Calculated properties

Task: estimate the PET-OMat-S (machine-learned potential) result for BaSrRu2O6 (Imm2) (+1.5% uniaxial strain along [001]).
Answer: average volume per atom 13.0 A^3/atom

Task: estimate the PET-OMat-S (machine-learned potential) result for Ni<sub>5</sub>Fe (Cmmm) ([001] axis strained uniaxially by +4.5%).
Answer: average volume per atom 11.1 A^3/atom

Q: What does r2SCAN meta-GGA give for Zn<sub>4</sub>SSe<sub>3</sub> (Pmc2<sub>1</sub>)?
A: The average volume per atom is 21.9 A^3/atom.

Task: estimate the SevenNet-0 (machine-learned potential) result for VLaSrO<sub>4</sub> (I4mm).
Answer: average volume per atom 14.0 A^3/atom

Q: What does DFT (PBEsol) give for UNi2In (Fm-3m) (+1.2% biaxial strain in the (001) plane)?
A: The calculated VBM–CBM gap is 0.00 eV.
When unstrained UNi2In (MnCu2Al type, Fm-3m) is measured, the band gap is 0 eV (a metal, no gap).

Q: What does WC give for CaSr<sub>2</sub>BaTe<sub>4</sub> (P2/m)?
A: The calculated smallest direct gap is 1.730 eV.

Task: estimate the HSE06 hybrid DFT result for Ga<sub>2</sub>NiCo<sub>2</sub>RhFe<sub>2</sub> (P-4m2).
Answer: formation energy from the elements -0.54 eV atom⁻¹

Task: estimate the PET-OMat-S (machine-learned potential) result for Fe3Rh2PtNi2 (Cm) (remark: without LO-TO splitting).
Answer: top zone-centre optical mode 263 cm-1

Q: What does r2SCANh give for HgCu<sub>2</sub>SiS<sub>2</sub>TeSe (P1) (-3% (001) biaxial strain)?
A: The calculated smallest direct gap is 1.321 eV.

Task: estimate the PET-OMat-S (machine-learned potential) result for PbFeTeO<sub>6</sub> (P312) (remark: doubtful: it relaxed to a cell whose proportions differ from the given one's by over 8%).
Answer: average volume per atom 13.6 A^3/atom

Task: estimate the SCAN result for RaMnTeO6 (P312) (at 6 GPa).
Answer: average volume per atom 14.3 A^3/atom

Task: estimate the DFT-LDA result for K2MgCl2I2 (I4/mmm).
Answer: lowest optical phonon frequency at Γ (imaginary shown as negative) 43.09 cm-1, direction-averaged optical dielectric constant 3.368, E<sub>onset</sub> (α = 10 μm⁻¹) 4.955 eV, reflectance R at λ = 589 nm 11.30 %, index of refraction at 589 nm 2.013 and optical constant k at λ = 589 nm 0.000

Task: estimate the MACE-MPA-0 (machine-learned potential) result for Nb<sub>12</sub>Li<sub>7</sub>O<sub>24</sub> (P-1).
Answer: formation energy from the elements -2.48 eV atom⁻¹

Q: What does MS-B86bl give for L21 Fe<sub>2</sub>MnSi?
A: The average volume per atom is 10.7 A^3/atom.
When it is measured, the volume is 10.92 Å³/atom (diffraction).

Q: What does N12 give for C16H24I4CuN2 (C2)?
A: The maximum site-projected spin moment is 0.282 Bohr magnetons.

Task: estimate the PET-OMat-S (machine-learned potential) result for Ni<sub>6</sub>PdFe (P4/mmm).
Answer: lowest optical phonon frequency at Γ (imaginary shown as negative) 135.0 cm-1